First-principles data

HSEsol run on YInSSe (space group R3m) finished: calculated electronic band gap = 1.1 eV
DFT (r2SCAN) run on CuAu-type In0.5Ga0.5P, uniaxially strained by -1% along [001] finished: strain energy per atom = 0.577 meV per atom, tension-positive uniaxial stress = -0.777 GPa
DFT-PBEsol run on Ba4Cu (space group Pm-3m, cubic) finished: compression modulus = 13 GPa
DFT (LDA) run on ZrSHCl (space group R3m), +2.4% uniaxial strain along [1-100] finished: strain energy per atom = 4.677 meV per atom, tension-positive uniaxial stress = 3.920 GPa
PET-OMat-S (machine-learned potential) run on LaZn3Si (space group I4mm) finished: single-crystal elastic constant C44 = 64.53 GPa, ν (Hill average) = 0.223, v_L (polycrystal) = 4.815 km s⁻¹, transverse acoustic velocity v_T in polycrystalline form = 2.876 km s⁻¹, Debye temperature derived from elastic moduli = 354.4 K
PET-OMat-S (machine-learned potential) run on MgCaAuAg (space group F-43m, cubic) finished: E_f = -0.5 eV per atom
DFT (LDA) run on Li2HF (space group C2/m, monoclinic) finished: compression modulus = 60 GPa
SevenNet-l3i5 (machine-learned potential) run on SrNiAuCd (space group R3m, rhombohedral) finished: lowest zone-centre optic mode frequency (negative when imaginary) = 70.74 cm⁻¹
MACE-MPA-0 (machine-learned potential) run on TiPtAu (space group P4/nmm, tetragonal) finished: E_f = -0.7 eV per atom
PET-OMAD-S (machine-learned potential) run on CaHgF4 (space group P4/mmm) finished: Debye temperature derived from elastic moduli = 206.9 K
hybrid DFT (HSE06) run on ordered Ba0.8Sr0.2Te (space group R-3m, rhombohedral) finished: E_f = -2.0 eV per atom
DFT (r2SCAN) run on ordered AlP0.2As0.8 (space group I-4m2, tetragonal) finished: ρ_calc = 3.452 g cm⁻³, average distance from each atom to its closest neighbor = 2.436 Å, cell length a = 3.987 Å, cell parameter along the c axis = 28.18 Å, average nearest-neighbor distance at the 4-coordinate Al site = 2.441 Å
r2SCAN+D3(BJ) run on RbCd2BO3BrCl (space group R3, rhombohedral) finished: volume = 26 Å3/atom
DFT-PBEsol run on LaNb2Al4 (space group I4/mmm, tetragonal) finished: average DOS within approximately ±0.2 eV of the Fermi level = 0.812 states/eV per atom, shear modulus (VRH average) = 57.63 GPa, aggregate Young's modulus Y (VRH) = 146.7 GPa, single-crystal elastic constant C11 = 191.6 GPa, single-crystal elastic constant C12 = 78.82 GPa, single-crystal elastic constant C13 = 70.18 GPa
rSCAN run on ScLiZnAl (space group F-43m, cubic) finished: average DOS within approximately ±0.2 eV of the Fermi level = 0.353 states/eV per atom, Fermi-surface average of v_F = 6.191 10⁵ m/s
PET-OMat-S (machine-learned potential) run on MgAu2SnSSe3 (space group Cm, monoclinic) finished: lowest zone-centre optic mode frequency (negative when imaginary) = -28.70 cm⁻¹
GLLB-SC run on RbAu (space group Fm-3m, cubic), at the lattice parameters of CsAu finished: calculated electronic band gap = 5.9 eV
RS-DDH run on SrThCl6 (space group R-3), +1.5% shear strain between [11-20] and [0001] (remark: doubtful: the k-points may have missed a band edge, or a crossing of bands) finished: calculated electronic band gap = 8.2 eV
DFT-PBEsol run on ordered Al0.5In0.5F2 (space group C2/c, monoclinic) finished: CBM effective mass = 0.77 mₑ
DFT-PBEsol run on Fe3InAl2 (space group P4/mmm, tetragonal) finished: compression modulus = 120 GPa
PET-OMat-S (machine-learned potential) run on ScRuNiAl (space group F-43m, cubic) (remark: without LO-TO splitting) finished: highest optical phonon frequency at Γ = 294 cm⁻¹
HLE17 run on BaBeSiO4 (space group Cm, monoclinic) finished: calculated E_g^dir = 6.415 eV
DFT (LDA) run on Na3ClF2 (space group P-3m1, trigonal) (remark: doubtful) finished: hole effective mass m_h* harmonically averaged over directions = 1.035 mₑ
r2SCAN+rVV10 run on Al2Se5 (space group C2/m, monoclinic), uniaxially strained by -3% along [010] finished: calculated E_g^dir = 1.953 eV
DFT-PBEsol run on NbRuMo4 (space group P3m1, trigonal) finished: ρ(300 K) = 34 micro-ohm cm
DFT-PBEsol run on AgPS (space group Pnma, orthorhombic), under biaxial strain of +1.2% in the (001) plane finished: average DOS within approximately ±0.4 eV of the Fermi level = 0.081 states/eV per atom, strain energy per atom = 1.515 meV per atom, mean biaxial stress (tension positive) = 0.975 GPa
DFT-PBEsol run on EuGe2-type BaSi2 finished: E_f = -0.4 eV per atom; vs experiment: BaSi2 (Pnma): formation enthalpy -140 kJ/mol (powder, Knudsen effusion vapour pressures)
SOGGA11 run on CsRbOsO2F4 (space group Cm, monoclinic), under biaxial strain of +3% in the (001) plane finished: calculated electronic band gap = 1.5 eV
rigid-ion Morse (force field) run on MgZnSnO4 (space group Imma, orthorhombic) finished: compression modulus = 152 GPa
DFT-PBEsol run on Au3Zn (space group Cmmm, orthorhombic) finished: E_f = -0.1 eV per atom
revTPSS run on ordered In0.5Ga0.5N (space group I-42d, tetragonal) finished: volume = 14 Å3/atom
MACE-MPA-0 (machine-learned potential) run on MoCo2 (space group Cmcm, orthorhombic) (remark: without LO-TO splitting) finished: highest optical phonon frequency at Γ = 207 cm⁻¹